Simulation summary

* ZrPt3Si3Ge (Pm): PBEsol volume 15.8 Å³ per atom
* germanium: PBEsol volume 22.9 Å³ per atom [expt.: volume = 22.64 Å³/atom (298 K, diffraction)]
* zinc-blende GaN (F-43m): HSE06 calculated band gap 2.59 eV [expt.: band gap = 3.3 eV (cubic)]
* VMnB (Fmmm): PBEsol net moment 0.13 μB per atom
* Pb2CdSn3Te6 (P4/mmm), +1% strain applied along the [110] axis: PBE energy relative to the unstrained cell 1.027 meV/atom, uniaxial stress, positive in tension 0.963 GPa
* TaMnGa2 (Cmmm): AM05 calculated band gap 0.00 eV
* TiMo2N3 (P-6m2): PBE density of states within about 0.4 eV of the Fermi level 0.464 states/eV per atom, energy relative to the P-3m1 order 17.19 meV/atom
* SnOS (P213): PBEsol volume 15.6 Å³ per atom
* Sr3GdMn4O12 (Pm): PBE+U energy of formation -2.60 eV per atom
* SnAl4 (R-3m): PBE density of states within about 0.2 eV of the Fermi level 0.440 states/eV per atom
* WMo3N4 (C2/m), uniaxial ε_[010] = +3%, ε⊥ = 0: PBEsol density of states within about 0.2 eV of the Fermi level 0.459 states/eV per atom, energy relative to the unstrained cell 16.38 meV/atom, uniaxial stress, positive in tension 17.51 GPa
* AgCuAu2Sn2 (Cmcm): PBE density of states within about 0.4 eV of the Fermi level 0.339 states/eV per atom
* Mg3Cd4SeTe6 (Cm): PBE (remark: doubtful: it includes the strain energy of another functional's geometry) energy of formation -0.66 eV per atom
* TaNbP2 (Imm2): rev-vdW-DF2 calculated band gap 0.00 eV
* Co2FeAl (P4/mmm): r²SCAN (remark: doubtful: it includes the strain energy of another functional's geometry) energy of formation -0.38 eV per atom [expt.: Co2FeAl (alloy, Pm-3m): formation enthalpy = -90 kJ/mol (298 K, high-temperature direct synthesis calorimetry)]
* W2Mo5CrN8 (Pm), -2% strain applied along the [010] axis: MS2 density of states within about 0.4 eV of the Fermi level 0.383 states/eV per atom